Simulation summary

With DFT (LDA), we obtain for Ti₅MoN₆ (C2/m) (compare: mixture) a volume in LDA of 9.16 Å³ per atom and a formation energy in LDA of -1.896 eV per atom. With DFT (LDA), we obtain for Sr₂IrO₄ (distrontium iridium tetroxide) (I4₁/acd) (compare: mixture) a volume in LDA of 13.20 Å³ per atom, a formation energy in LDA of -2.337 eV per atom and a largest moment on an atom in LDA of 0.00 μB. As measured, Sr2IrO4 (I41/acd) has a volume of 13.89 Å³/atom (diffraction). Calculations on C16 Zr₂Ni (I4/mcm) (compare: mixture) with DFT (LDA) yield a volume in LDA of 17.15 Å³ per atom and a formation energy in LDA of -0.361 eV per atom. As measured, Zr2Ni (I4/mcm) has a volume of 18.47 Å³/atom (diffraction) and a formation enthalpy of -93.5 kJ/mol (by direct synthesis calorimetry). Calculations on Ta₇Co₆ mu phase (compare: mixture) with DFT (LDA) yield a volume in LDA of 13.50 Å³ per atom, a formation energy in LDA of -0.317 eV per atom and a largest moment on an atom in LDA of 0.00 μB. With DFT (LDA), we obtain for β-dimagnesium silicate (compare: structure) a volume in LDA of 9.34 Å³ per atom and a formation energy in LDA of -3.141 eV per atom. In experiments on Mg2SiO4 (Imma), the volume is 9.61 Å³/atom (diffraction) and the formation enthalpy is -2142 kJ/mol (β, 298 K). Calculations on Gd₃AlO₆ (Cmc2₁) (compare: mixture) with DFT (LDA) yield a volume in LDA of 12.98 Å³ per atom, a formation energy in LDA of -3.713 eV per atom and a largest moment on an atom in LDA of 6.76 μB. With DFT (LDA), we obtain for Cu₂Ta₄O₁₁ (C2/c) (compare: mixture) a volume in LDA of 11.93 Å³ per atom and a formation energy in LDA of -2.673 eV per atom. Calculations on Cu₂MgSiSe₄ (Pmn2₁) (compare: mixture) with DFT (LDA) yield a volume in LDA of 20.91 Å³ per atom and a formation energy in LDA of -0.524 eV per atom. In the lab, it shows a volume of 21.98 Å³/atom (293 K, diffraction). Calculations on MoCoB (Pnma) (compare: mixture) with DFT (LDA) yield a volume in LDA of 9.76 Å³ per atom and a formation energy in LDA of -0.533 eV per atom. In the lab, it shows a volume of 10.39 Å³/atom (diffraction). With DFT (LDA), we obtain for Ca3Ag5 (P-62m) (compare: mixture) a volume in LDA of 21.96 Å³ per atom and a formation energy in LDA of -0.291 eV per atom. With DFT (LDA), we obtain for GaZr₄N₃ (P6₃/mmc) (compare: mixture) a volume in LDA of 13.48 Å³ per atom and a formation energy in LDA of -1.772 eV per atom. Calculations on Y₂Ge (P6̄2m) (compare: mixture) with DFT (LDA) yield a volume in LDA of 23.86 Å³ per atom, a formation energy in LDA of -0.718 eV per atom and a largest moment on an atom in LDA of 0.00 μB.